| Formula | Symmetry | Case | Theory | Remark | Result | expt. |
|---|---|---|---|---|---|---|
| tetragonal RuPd2NiGe2 (001) | P4_2/nmc | 6.4 Å thick layer | DFT-LDA | - | work function Φ 4.96 eV | - |
| tetragonal VW4Si3 (101) | I4/mcm | 10.7 Å thick layer | MS-PBEl | doubtful: it includes the strain energy of another functional's geometry | surface energy 2.55 J m⁻² | - |
| trigonal ZrTiAs2 | P-3m1 | - | r²SCAN | - | DOS within ~0.2 eV of EF 0.396 states/eV per atom; Voigt–Reuss–Hill shear modulus 74.84 GPa; Hill-averaged Young's modulus 187.2 GPa; stiffness matrix element C11 192.6 GPa; stiffness matrix element C12 80.57 GPa; stiffness matrix element C13 92.11 GPa | - |
| tetragonal SrScPd2Al (100) | I-4m2 | 8.5 Å thick layer | r2SCAN+D3(BJ)-ATM | - | work function Φ 3.31 eV | - |
| tetragonal Nb3W4Mo | P4mm | - | MACE-MPA-0 (machine-learned potential) | - | Voigt–Reuss–Hill shear modulus 78.77 GPa; Hill-averaged Young's modulus 215.7 GPa; stiffness matrix element C11 480.1 GPa; stiffness matrix element C12 199.4 GPa; stiffness matrix element C13 173.6 GPa; stiffness matrix element C33 429.1 GPa | - |
| monoclinic Zr6C3N2 (110) | C2/m | 14.1 Å thick layer | r2SCAN+D3(BJ) | - | surface energy 2.91 J m⁻² | - |
| orthorhombic YCuSnS3 | Ama2 | silver-for-copper substitution, 1 out of 6 | HSE | - | substitution energy 0.61 eV | - |
| orthorhombic In5GaP6 | C222 | neutral missing phosphorus atom (next to 1 Ga and 3 In), 24 atoms per supercell, pure elements as reference | DFT-LDA | doubtful: it includes the strain energy of another functional's geometry | defect formation energy 2.63 eV | - |
| hexagonal Ca2Pd6Sb3 | P-62m | - | PET-OMat-S (machine-learned potential) | - | bulk modulus 77 GPa | - |
| monoclinic Sr4Se3 | C2/m | - | SOGGA11 | - | computed Eg 0.00 eV | - |
| monoclinic Cu2SO5 | C2/m | - | r²SCAN | - | a-axis lattice constant 9.362 Å; length of lattice vector b 6.277 Å; cell parameter along the c axis 7.671 Å | a = 9.37, b = 6.319, c = 7.639 Å (on the paper's own axes) |
| monoclinic Ca2Ru3O8 (110) | C2/m | 9.9 Å thick layer | HSE | doubtful: it includes the strain energy of another functional's geometry | surface energy 0.89 J m⁻² | - |
| monoclinic Sn3Ge6Si | Cm | antimony-for-germanium substitution (site 2 of 6), 1 out of 18 | TPSS | - | DOS within ~0.4 eV of EF 0.180 states/eV per atom | - |
| LaNi4Ge2 | I4/mcm | (101) surface, 13.1 Å film | HSE | - | work function Φ 3.48 eV | - |
| RbK4CuSb2 | R-3m | - | DFT-LDA | - | reciprocal of the direction-averaged inverse hole effective mass 0.804 m0 | - |
| monoclinic Mg5Zn3O8 | Pm | - | MS0 | doubtful: it includes the strain energy of another functional's geometry | formation enthalpy -2.33 eV/atom | - |
| Nb2B3 | Cmcm | (001) surface, 7.8 Å film | r2SCAN+SOC | - | work function Φ 4.11 eV | - |
| tetragonal PuCu2Si2 | I4/mmm | - | PET-OMat-S (machine-learned potential) | not the ground state | V/N 15.9 Å3/atom | - |
| SrCaIr3Rh | R3m | - | DFT-LDA | doubtful: it includes the strain energy of another functional's geometry | energy of mixing ΔE_mix (reference states: Sr2Ir3Rh and Ca2Ir3Rh, both in space group R-3m) 10.28 meV per atom | - |
| orthorhombic Zr3Sn (001) | Cmcm | 10.3 Å thick layer | LDA (VWN) | - | DOS within ~0.2 eV of EF 1.335 states/eV per atom | - |
| monoclinic Sc8Se6Te3S3 | P2/m | - | rev-vdW-DF2 | - | reciprocal of the direction-averaged inverse hole effective mass 0.302 m0; energy of mixing ΔE_mix (reference states: Sc4Se3Te3 and Sc4Se3S3, both in space group R-3m) 21.07 meV per atom | - |
| hexagonal elemental tin (Sn) | P6_3/mmc | - | WC | - | DOS within ~0.2 eV of EF 0.058 states/eV per atom | - |
| Na16Ba6N | Im-3m | neutral Ba vacancy, 46-atom cell, from the pure elements | GGA-PBEsol | - | defect formation energy 0.58 eV | - |
| K4GaBr5 | I4 | neutral Br vacancy (6-fold site), 30-atom cell, from the pure elements | HSE | - | defect formation energy 3.88 eV | - |